Calculated properties

* γ-Fe: SevenNet-0 (machine-learned potential) (remark: not the ground state) Hill shear modulus 53.96 GPa, Hill Young's modulus E$_H$ 108.1 GPa, C11 48.50 GPa, C12 29.99 GPa, C44 138.6 GPa, polycrystalline Poisson's ratio ν (Hill average) 0.002; vs expt.: Young's modulus = 120 GPa (austenite (fcc), 1185 K, dynamic technique), C11 = 154 GPa (fcc, 1428 K), C12 = 122 GPa (γ (fcc), single crystal, 1428 K, adiabatic, approximate), C44 = 77 GPa (γ (fcc), single crystal, 1428 K, adiabatic, approximate); Fe (Im-3m): shear modulus = 81.6 GPa (293 K, soft); Fe (α, Im-3m): Poisson's ratio = 0.28 (293 K)
* Cu$_2$PI [R-3m, #166]: PET-OMat-S (machine-learned potential) C44 14.20 GPa, polycrystalline Poisson's ratio ν (Hill average) 0.352, longitudinal sound speed in the polycrystalline material 3.669 km/s, isotropic aggregate V$_S$ 1.753 km/s, Debye temperature from elastic constants 222.7 K
* NbMo$_3$ [Cmmm, #65], +2% [010] uniaxial strain: r²SCAN volume per atom 16.3 Å3/atom
* 10H-ZnS [P6$_3$mc, #186], under 3 GPa: PET-MAD-S 1.6 (machine-learned potential) volume per atom 18.9 Å3/atom; vs expt.: ZnS (10-layer polytype, P63mc) at ambient pressure: volume = 19.76 Å³/atom (diffraction)